When cubic TiSrO3 [Pm-3m, cubic] ((111)-plane biaxial strain: -1.5%) is calculated with HSE06, the computed Eg is 3.3 eV. Experiment gives unstrained TiSrO3 (cubic perovskite, Pm-3m) a band gap of 3.3 eV (indirect, approximate).
We ran MACE-MPA-0 (machine-learned potential) on Ti2Hf3N5 [R-3m, rhombohedral] (+1% [11-20] uniaxial strain, lateral dimensions fixed) and found that its strain-induced change in total energy is 1.490 meV atom⁻¹ and its uniaxial stress (+ tensile, − compressive) is 4.325 GPa.
When PdSe2 [Pa-3, cubic] ((001) in-plane biaxial strain of +4.5%, no out-of-plane cell relaxation) is calculated with vdW-DF-cx, the computed Eg is 0.0 eV. In the lab, unstrained PdSe2 (layered pentagonal, Pbca) shows a band gap of 0.5 eV (optical transmission and reflection).
When monoclinic WO3 [P21/c] (+3.6% shear strain between [100] and [010]) is calculated with PBE (remark: doubtful), the hole effective mass mh* harmonically averaged over directions is 1.771 m_e.
When β-GaSe [P63/mmc, hexagonal] (shear strain of +2.25% between the [1-100] and [0001] directions) is calculated with PBE+D3(BJ), the hole effective mass mh* harmonically averaged over directions is 0.216 m_e, the strain-induced change in total energy is 0.360 meV atom⁻¹ and the shear stress τ is 0.209 GPa. In the lab, unstrained GaSe (hexagonal, P63/mmc) shows a hole mass of 0.2 m_e (along c).
We ran r2SCAN on LiLaSnP2 [Pmmm] (remark: doubtful: it includes the strain energy of another functional's geometry) and found that its ΔHf is -0.8 eV per atom.
When AlInAsSb [R3m, rhombohedral] ([0001] axis strained uniaxially by -1%) is calculated with PBE, the strain averaged over the two transverse directions is 0.213 %.
We ran LDA on ZnCdMg2O4 [P4/mmm, tetragonal] ([110] axis strained uniaxially by +2%) and found that its strain-induced change in total energy is 2.592 meV atom⁻¹ and its uniaxial stress (+ tensile, − compressive) is 4.299 GPa.
When AlAs ((001)-plane biaxial strain: -0.5%) is calculated with PBE, the computed Eg is 1.5 eV. In the lab, unstrained AlAs (cubic, F-43m) shows a band gap of 2.16 eV (indirect).
We ran GW (G0W0@PBE) on SnO2 [P3121] (at 5 GPa) and found that its computed Eg is 2.5 eV. In experiments on SnO2 (P42/mnm) at ambient pressure, the band gap is 3.59 eV.
We ran r2SCAN on SnGeS3Se [P1, triclinic] ((001)-plane biaxial strain: +3%) (remark: doubtful) and found that its hole effective mass mh* harmonically averaged over directions is 0.679 m_e.
We ran PET-MAD-S 1.6 (machine-learned potential) on Zr2SrBaO6 [P4/mmm, tetragonal] (P4/mmm ordering, 67% unlike pairs) and found that its V/N is 15 Å³ per atom.
When Hg4SSeTe2 [P3m1, trigonal] is calculated with MS2, the computed Eg is 0.0 eV.
We ran PBE on NiGa2Se4 [I-42m] and found that its V/N is 24 Å³ per atom.
When Ca2Sr2Sb2O [Imm2, orthorhombic] is calculated with SevenNet-0 (machine-learned potential) (remark: without LO-TO splitting), the maximum zone-center phonon frequency (no LO-TO splitting) is 297 cm⁻¹.
We ran PBE on PdSi [P213, cubic] and found that its V/N is 15 Å³ per atom. Experiment gives PdSi (Pnma) a volume of 14.51 Å³/atom (diffraction).
When GaZn3N [Pm-3m, cubic] is calculated with LDA (remark: doubtful: it includes the strain energy of another functional's geometry), the ΔHf is 0.3 eV per atom.
When Pt2ZrSi3 [Pmc21, orthorhombic] is calculated with PET-OMat-S (machine-learned potential) (remark: without LO-TO splitting), the maximum zone-center phonon frequency (no LO-TO splitting) is 385 cm⁻¹.
We ran SCAN on Rh [Fm-3m] and found that its D(E) averaged from about 0.2 eV below to about 0.2 eV above EF is 1.213 states/eV per atom and its average vF is 6.441 10⁵ m/s.
When YF3 [Pm-3m] (started as R32) is calculated with RPBE, the V/N is 21 Å³ per atom. In the lab, YF3 (Pnma) shows a volume of 11.96 Å³/atom (diffraction).
We ran MACE-MPA-0 (machine-learned potential) on GaAs [P63mc, hexagonal] (at the lattice parameters of InAs) (remark: without LO-TO splitting) and found that its maximum zone-center phonon frequency (no LO-TO splitting) is 186 cm⁻¹. Experiment gives unstrained GaAs (F-43m) a highest zone-centre phonon of 269.1 cm⁻¹ (polycrystal, 295 K, micro-Raman).
We ran PET-OMat-S+D3(BJ) (machine-learned potential) on Ga4InAs5 [Imm2, orthorhombic] and found that its V/N is 24 Å³ per atom.
We ran PBE on Zr3WSi4 [Pm, monoclinic] and found that its D(E) averaged from about 0.2 eV below to about 0.2 eV above EF is 0.531 states/eV per atom.
When ZnMgO2 [Cmmm, orthorhombic] ((001)-plane biaxial strain: -1.6%) is calculated with rigid-ion Morse (force field), the frequency of the lowest Γ-point optical mode (negative values denote imaginary frequencies) is 60.57 cm⁻¹.